Compound & Symmetry & System & observed & Theory & Volume [Å^3/atom] \\
\hline
vacancy-ordered double perovskite Rb2SnBr6 & Fm-3m & at 1 GPa & - & SevenNet-0+D3(BJ) (machine-learned potential) & 31.5 \\
trigonal WMoN$_2$ & P3m1, no. 156 & -1.6% equibiaxial strain in (0001) & - & PET-OMat-S (machine-learned potential) & 10.0 \\
tetragonal GeSe$_2$ & P4$_2$/nmc, no. 137 & - & - & PBE+D3(BJ) & 25.1 \\
rhombohedral CsSbF$_6$ & R-3, no. 148 & - & volume 18.62 Å³/atom (diffraction) & RPBE & 22.2 \\
tetragonal SrC$_2$ & - & +2% uniaxial strain parallel to [001] & unstrained SrC2 (I4/mmm): volume 19.09 Å³/atom (diffraction) & PET-OMat-S (machine-learned potential) & 19.5 \\
orthorhombic Lu$_2$Ni$_3$B$_6$ & Cmmm, no. 65 & - & volume 10.29 Å³/atom (diffraction) & DFT (PBE) & 10.2 \\
monoclinic PbZn$_3$Se$_2$Te$_2$ & Cm, no. 8 & - & - & MACE-MPA-0 (machine-learned potential) & 29.9 \\
rhombohedral Al$_4$HfZrC$_5$ & R3m, no. 160 & +1.5% equibiaxial strain in (0001) & - & DFT (r2SCAN) & 12.2 \\
monoclinic Ti$_5$VC$_6$ & C2/m, no. 12 & - & - & DFT (PBEsol) & 9.7 \\
tetragonal Zn$_2$SiO$_4$ & I-42d, no. 122 & - & Zn2SiO4 (R-3): volume 12.42 Å³/atom (diffraction) & rigid-ion Morse (force field) & 11.3 \\
orthorhombic Zr$_3$TiO$_8$ & C222, no. 21 & - & - & DFT (PBEsol) & 13.5 \\
triclinic In$_3$As$_2$Sb & P1, no. 1 & - & - & DFT (LDA) & 29.6 \\
cubic Cd$_3$GaC & Pm-3m, no. 221 & - & - & PET-OMat-S (machine-learned potential) & 20.4 \\
rhombohedral Zr$_2$RhAuSn$_2$ & R3m, no. 160 & - & - & DFT (PBEsol) & 21.3 \\
monoclinic Ba$_3$Ti$_2$SnO$_9$ & Cm, no. 8 & - & - & MACE-MPA-0 (machine-learned potential) & 13.6 \\
cubic MgCrO$_3$ & Pm-3m, no. 221 & - & - & DFT (r2SCAN) & 10.2 \\
tetragonal CdSnO$_2$ & P4/nmm, no. 129 & under 1.5 GPa & - & r2SCAN+rVV10 & 15.3 \\
orthorhombic Hf$_2$GeTiO$_8$ & C222, no. 21 & - & - & MACE-MPA-0 (machine-learned potential) & 12.8 \\
1T-SnSe$_2$ & - & - & volume 25.74 Å³/atom (diffraction) & PBE+D3(BJ) & 25.5 \\
AgBiO3 & R-3 & -1.6% biaxial strain in the (0001) plane & unstrained AgBiO3 (R-3): volume 14.81 Å³/atom (diffraction) & DFT (PBEsol) & 14.3 \\
hexagonal HfCo$_6$Ge$_6$ & P6/mmm, no. 191 & - & - & MACE-MPA-0 (machine-learned potential) & 13.3 \\
AgAuS & Cmcm & - & - & DFT (PBEsol) & 19.9 \\
trigonal Nb$_2$S$_2$SeTe & P3m1, no. 156 & ordered P3m1 structure with 23% unlike-atom pairs & - & PBE+D3(BJ) & 20.7 \\
orthorhombic Pd$_3$Ag$_3$Sn$_2$ & Pmm2, no. 25 & - & - & DFT (PBE) & 18.0 \\